Task: estimate the HSE06 result for a neutral As vacancy (site 1 of 2) in La4BiAs2Te in P2/m (32-atom cell).
Answer: density of electronic states g(E) within roughly 0.4 eV on either side of the Fermi level 0.323 states/eV per atom

Task: estimate the r2SCAN result for V2WFe4Ga in Pmmm, No. 47 (remark: doubtful).
Answer: magnetic moment 0.78 μ_B/atom

Task: estimate the rev-vdW-DF2 result for P substituting for Sn in alpha-SnO in P4/nmm (1 in 16).
Answer: density of electronic states g(E) within roughly 0.4 eV on either side of the Fermi level 0.094 states/eV per atom

Experimentally, CaSnO3 (R-3) has a band gap of 4.4 eV (powder, optical absorption).
Q: What does HSEsol give for ilmenite-type CaSnO3?
A: The computed largest spacing between adjacent energy levels near the Fermi level is 4.691 eV and the computed E_LUMO − E_HOMO is 4.691 eV.

Q: What does r2SCAN give for Pt on the Bi site in Bi4Si3O12 in I-43d, No. 220 (1 in every 8 substituted)?
A: The net μ_spin per cell is 1 Bohr magnetons and the highest spin magnetic moment among all atomic sites is 0.517 Bohr magnetons.

Q: What does N12 give for the (1 1 0) face of Sr2In3Bi2 in C2/m, No. 12 (4.7 Å thick film)?
A: The WF is 2.80 eV.

Q: What does HISS give for Zr3GeO8 in I-42m, No. 121?
A: The computed largest spacing between adjacent energy levels near the Fermi level is 6.655 eV and the computed E_LUMO − E_HOMO is 6.655 eV.

Q: What does PBEsol give for Nb on the Sc site in rock-salt ScS (1 in every 16 substituted) (remark: doubtful)?
A: The substitution energy E_sub is 2.68 eV.

Task: estimate the PBEsol result for the (0 1 0) face of Li2UTe3 in C2/m, No. 12 (19.1 Å thick film).
Answer: computed electronic band gap 0.00 eV

Q: What does HSE06 give for Br substituting for Te (next to 1 Bi and 5 Sb) in a sheet of BiSb3Se4Te2 (1 in 4) (remark: doubtful)?
A: The net μ_spin per cell is 0.000 Bohr magnetons and the highest spin magnetic moment among all atomic sites is 0.000 Bohr magnetons.

Task: estimate the MS-B86bl result for Pb substituting for Ga (site 2 of 3) in La2IrPt3Ga4 in C222 (1 in 12).
Answer: density of electronic states g(E) within roughly 0.4 eV on either side of the Fermi level 0.524 states/eV per atom

Q: What does SCAN+rVV10 give for 6R-CaSi2?
A: The density of electronic states g(E) within roughly 0.4 eV on either side of the Fermi level is 0.149 states/eV per atom.

Task: estimate the rMS-RPBEl result for InAlBP3 in P3m1.
Answer: harmonic average of the effective mass of holes over crystal directions 0.292 m_e

Q: What does r2SCAN give for LaPdAs in Cmcm, No. 63?
A: The G_VRH is 41.79 GPa, the VRH-averaged elastic modulus E is 109.9 GPa, the Poisson's ratio (Voigt–Reuss–Hill average) is 0.315, the longitudinal sound speed in the polycrystalline material is 4.424 km/s, the polycrystalline shear wave velocity is 2.300 km/s and the Debye temperature ΘD from the average sound velocity is 271.7 K.

Q: What does HSE06 give for Hg substituting for Zn in Mg2LaZn3 in P6/mmm (1 in 18)?
A: The density of electronic states g(E) within roughly 0.4 eV on either side of the Fermi level is 0.358 states/eV per atom.

Q: What does PBEsol give for a neutral In antisite on the Se site (next to 2 Cr and 2 In) in CrIn2Se4 in Imma, No. 74 (supercell of 28 atoms)?
A: The density of electronic states g(E) within roughly 0.4 eV on either side of the Fermi level is 0.351 states/eV per atom, the degree of spin polarisation around EF is -3.50 %, the net μ_spin per cell is 13.3 Bohr magnetons and the highest spin magnetic moment among all atomic sites is 3.087 Bohr magnetons.

Q: What does HSEsol+SOC give for a two-dimensional structure of BiSe2 in C2/m, No. 12 (N = 3 layers)?
A: The computed lowest direct bandgap is 1.058 eV.

Q: What does HISS give for the (0 1 0) face of ScInAl2N4 in C2/m, No. 12 (7.6 Å thick film)?
A: The ionization potential (IP) is 4.86 eV.

Q: What does HSEsol give for the (1 1 0) face of BaCaZnAs2 in Cmc21, No. 36 (4.2 Å thick film)?
A: The ionization potential (IP) is 3.63 eV.

Task: estimate the HSE06 result for Mo on the Ta site in TaRh in P4/nmm, No. 129 (1 in every 16 substituted).
Answer: density of electronic states g(E) within roughly 0.4 eV on either side of the Fermi level 0.619 states/eV per atom

Q: What does r²SCAN+D3(BJ)-ATM give for a neutral vacant Bi site in BaCuBiTe3 in P-1, No. 2 (supercell of 36 atoms) (remark: doubtful)?
A: The net μ_spin per cell is 0.371 Bohr magnetons and the highest spin magnetic moment among all atomic sites is 0.035 Bohr magnetons.

Task: estimate the PBEsol result for Ga on the Si site in Hf3Ni4Ge2Si2 in C2/m, No. 12 (1 in every 6 substituted).
Answer: density of electronic states g(E) within roughly 0.4 eV on either side of the Fermi level 0.391 states/eV per atom

Task: estimate the PBEsol result for a neutral Mg-on-Fe antisite in Mg2Fe3P in R-3m (24-atom cell, from the pure elements) (remark: not the ground state).
Answer: ΔEf 1.15 eV

Task: estimate the HSE06 result for the (100) surface of LaAuZn2Si in Imm2 (12.7 Å film).
Answer: computed electronic band gap 0.00 eV